Within r2SCAN+U, Ni2MnTi3(PO4)6 (R3) is found to have a volume per atom of 12.1 Å³/atom. Within r2SCAN+rVV10, yttrium palladium selenide (Y2PdSe) (Cmcm) is found to have a volume per atom of 23.1 Å³/atom. ScSbSe3 (R3m) was studied in r2SCAN+rVV10, where its volume per atom equals 25.5 Å³/atom. TbGa (Cmcm) was studied in DFT (r2SCAN), where its volume per atom equals 24.0 Å³/atom. In experiments on it, the volume is 24.13 Å³/atom (diffraction). Within r2SCAN+U, zinc nickel tantalum oxide (Zn2NiTa2O8) (C2/c) is found to have a volume per atom of 11.1 Å³/atom. vanadium manganese silicide (V3Mn3Si2) (R3m) was studied in DFT (r2SCAN), where its volume per atom equals 11.8 Å³/atom. W2NiP3 (C2/m) was studied in DFT (r2SCAN), where its volume per atom equals 14.0 Å³/atom. hafnium chromium boride (HfCrB4) (P6/mmm) was studied in DFT (r2SCAN), where its volume per atom equals 8.9 Å³/atom. Within r2SCAN+rVV10, CsSc(SO4)2 (P-3m1) is found to have a volume per atom of 16.6 Å³/atom. ordered MgSe0.8S0.2 (Immm) was studied in hybrid DFT (HSE06), where its volume per atom equals 19.9 Å³/atom. Within DFT (r2SCAN), ZrNiAl-type LaPtSn is found to have a volume per atom of 23.9 Å³/atom. Measurements on LaPtSn (Pnma) find a volume of 23.63 Å³/atom (diffraction). Within DFT (r2SCAN), the Fe-Ru compound FeRu8 (I4/mmm) is found to have a volume per atom of 13.4 Å³/atom. the Sc-Rh-Hg compound Sc3Rh4Hg (R-3m) was studied in DFT (r2SCAN), where its volume per atom equals 16.4 Å³/atom. SnGeSe2 (R3m) was studied in vdW-DF-cx, where its volume per atom equals 24.3 Å³/atom. In5SnSb3Te (P1) was studied in DFT (r2SCAN), where its volume per atom equals 35.8 Å³/atom. Within hybrid DFT (HSE06), chalcopyrite silver aluminium selenide (I-42d) is found to have a volume per atom of 24.8 Å³/atom. In the lab, AgAlSe2 (I-42d) shows a volume of 23.83 Å³/atom (diffraction). Within rev-vdW-DF2, magnesium aluminum selenide (Mg2Al2Se5) (P-3m1) is found to have a volume per atom of 23.4 Å³/atom. Within hybrid DFT (HSE06), Ca3In2O6 (Pbam) is found to have a volume per atom of 13.3 Å³/atom. Within r2SCAN+rVV10, AgIn3Sb2Te2 (P-4m2) is found to have a volume per atom of 34.1 Å³/atom. Within hybrid DFT (HSE06), stannite CCdTS (I-42m) is found to have a volume per atom of 21.5 Å³/atom. Within rev-vdW-DF2, CuBSeS (Cc) is found to have a volume per atom of 15.6 Å³/atom. manganese gallium nitride (Mn7GaN2) (P4/mmm) was studied in DFT (r2SCAN), where its volume per atom equals 12.5 Å³/atom. calcium uranium fluoride (Ca2UF8) (I4/mmm) was studied in r2SCAN+U, where its volume per atom equals 15.1 Å³/atom. ullmannite-type PdSbS was studied in r2SCAN+rVV10, where its volume per atom equals 20.0 Å³/atom.